First-principles data

Formula & Symmetry & System & Theory & Remark & Result & experiment \\
\hline
Rh$_6$ZrCaSi$_4$ & No. 191 & - & MACE-MPA-0 (machine-learned potential) & - & mean atomic volume 16 Å³/atom & - \\
Hf$_7$TaSi$_8$ & No. 47 & - & MS2 & doubtful: it includes the strain energy of another functional's geometry & formation energy -0.3 eV per atom & - \\
Al$_3$Ga$_3$P$_5$As & No. 25 & - & HSE06@PBE & - & calculated E$_g$ (direct) 2.225 eV & - \\
AlBN$_2$ & No. 160 & - & HSE06@PBE & - & calculated energy band gap 4.4 eV & - \\
Ti$_2$FeAgF$_{11}$ & No. 12 & - & r²SCAN & - & net magnetization 0.3 μB per atom & - \\
AlIn$_2$Cu$_3$O$_6$ & No. 12 & [100] axis strained uniaxially by +2% & optB88-vdW & doubtful & directionally averaged hole effective mass (harmonic mean) 4.029 m0 & - \\
Ni$_2$HfSrSb$_2$ & No. 160 & - & SevenNet-0 (machine-learned potential) & - & bulk modulus K 70 GPa & - \\
wurtzite InAs & P63mc & - & GFN1-xTB (tight binding) & - & bulk modulus K 53 GPa & InAs (F-43m): bulk modulus = 58 GPa (300 K) \\
MoTaSeTe$_3$ & - & 2D slab, uniaxial strain ε$_{yy}$ = +1%, y in-plane and ⊥ shortest lattice vector & r²SCAN & - & a 3.576 angstrom; lattice parameter b 6.259 angstrom; nearest-neighbor distance averaged over all atoms 2.662 angstrom; distance between the outermost atomic planes 3.682 angstrom; distance from tantalum to the closest atom in its first coordination shell 2.543 angstrom; longest Ta–neighbour distance in the first coordination sphere 2.794 angstrom & - \\
KHgSb & P63/mmc & -3% uniaxial strain along [1-100] & PBEsol & - & mean atomic volume 34 Å³/atom & - \\
orthorhombic BiNbAs2I2 & Imm2 & - & PET-OMAD-S (machine-learned potential) & - & mean atomic volume 31 Å³/atom & - \\
Gd$_2$O$_2$Se (gadolinium oxyselenide) & No. 164 & uniaxial [0001] strain of -3.6%, laterally clamped & PBE & - & electron effective mass 1.63 m0 & - \\
TiMoAl4 & Amm2 & - & PBEsol & - & average DOS within approximately ±0.2 eV of the Fermi level 0.655 states/eV per atom & - \\
Pb$_2$Pd & No. 140 & at 1 GPa & PBEsol & - & a 6.850 angstrom; length of lattice vector c 5.792 angstrom; ρ 12.73 g/cm^3; nearest-neighbor distance averaged over all atoms 2.930 angstrom; distance from palladium to the closest atom in its first coordination shell 2.896 angstrom; longest Pd–neighbour distance in the first coordination sphere 2.947 angstrom & Pb2Pd (I4/mcm) at ambient pressure: a = 6.863, c = 5.84 Å (powder XRD) \\
PtHfS$_4$ & No. 10 & +2.4% (100) biaxial strain & HSE06@PBE & - & calculated E$_g$ (direct) 1.772 eV & - \\
WSTe & No. 187 & P3m1 ordering, 30% unlike pairs & SevenNet-l3i5+D3(BJ) (machine-learned potential) & - & mean atomic volume 20 Å³/atom & - \\
GeSiO4 & C2 & -2% biaxial strain in the (001) plane & rigid-ion Morse (force field) & - & mean atomic volume 17 Å³/atom & - \\
SnTa$_3$S$_6$ & No. 193 & -1.6% (11$\bar{2}$0) biaxial strain & PBEsol & doubtful & average DOS within approximately ±0.4 eV of the Fermi level 0.256 states/eV per atom & - \\
CoBaSO & No. 63 & - & WC & - & average DOS within approximately ±0.2 eV of the Fermi level 0.623 states/eV per atom; spin polarization around the Fermi energy -53.93 %; largest local spin magnetic moment μ$_{spin}$ 2.278 μB & ordered moment = 2.75 μB (orthorhombic, BaZnSO type, for Co, neutron powder diffraction) \\
half-Heusler PtScSb & No. 216 & - & LDA & - & electron effective mass 1.17 m0 & - \\
Na2MoO4 & Fd-3m & +1% biaxial strain in the (001) plane & r²SCAN & - & static dielectric constant ε$_0$ 6 & unstrained Na2MoO4 (α, Fd-3m): static permittivity = 4.1 (ceramic, at 13.394 GHz, sintered at 660 °C) \\
ordered Zr$_{0.25}$Ti$_{0.75}$O$_2$ & No. 10 & -2% (010) biaxial strain & PBEsol & without LO-TO splitting & ω$_{max}$(Γ) 826 cm-1 & - \\
M-type LuTaO4 & C2/c & - & PBE & - & arithmetic mean of the Voigt and Reuss shear moduli 69.25 GPa; modulus of elasticity (Hill average) 180.8 GPa; Hill-averaged Poisson ratio 0.305; polycrystalline longitudinal elastic wave velocity v$_l$ 5.086 km/s; transverse wave speed c$_T$ in a polycrystalline solid 2.694 km/s & - \\
InSc$_3$Y$_4$N$_8$ & No. 10 & uniaxial [001] strain of +2%, laterally clamped & PBEsol & doubtful & electron effective mass 0.23 m0 & - \\
ordered Hf$_{0.25}$Ti$_{0.75}$O$_2$ & No. 10 & -1% (100) biaxial strain & PBE+U & - & directionally averaged hole effective mass (harmonic mean) 2.249 m0 & - \\
3C-silicon carbide & No. 216 & - & LDA & doubtful: it includes the strain energy of another functional's geometry & energy relative to the R3m phase -594.9 meV per atom & - \\
ZrCl4 & P2/c & -1.2% biaxial strain in the (010) plane & PBE+D3(BJ) & - & mean atomic volume 27 Å³/atom & unstrained ZrCl4 (P2/c): volume = 27.82 Å³/atom (diffraction) \\
ScTaO4 & Cmc21 & +3% uniaxial strain along [010] & PBEsol & - & energy relative to the unstrained structure 2.733 meV per atom; σ (uniaxial, tension positive) 2.621 GPa & - \\
TaNbCo4 & R-3m & -3% uniaxial strain along [1-100], other dimensions held & PET-OMat-S (machine-learned potential) & - & energy relative to the unstrained structure 14.64 meV per atom; σ (uniaxial, tension positive) -12.92 GPa & - \\
ordered Cd$_{0.5}$Zn$_{0.5}$O & No. 31 & - & PBE & - & formation energy -1.2 eV per atom & - \\
Au$_{10}$YK & No. 191 & - & PET-OMAD-S (machine-learned potential) & without LO-TO splitting & ω$_{max}$(Γ) 210 cm-1 & - \\
Sn$_2$Cu$_3$Ag$_3$ & No. 6 & - & RPBE & - & mean atomic volume 18 Å³/atom & - \\